Computed values

According to HSE06, RbZn₂I₅ (space group C2) has an a of 13.09 Å, a b of 6.272 Å, a lattice constant c of 8.664 Å, a crystallographic density Dx of 3.988 g/cm³, an average nearest-neighbour interatomic distance of 2.751 Å and a conventional unit-cell parameter β of 95.33 deg.
According to r2SCAN, vacancy-ordered double perovskite rubidium hexabromotellurate (space group Fm3̄m) has an a of 10.86 Å, a crystallographic density Dx of 4.032 g/cm³ and an average nearest-neighbour interatomic distance of 2.964 Å. In the lab, Rb2TeBr6 (Fm-3m) shows a = 10.713 Å (X-ray diffraction).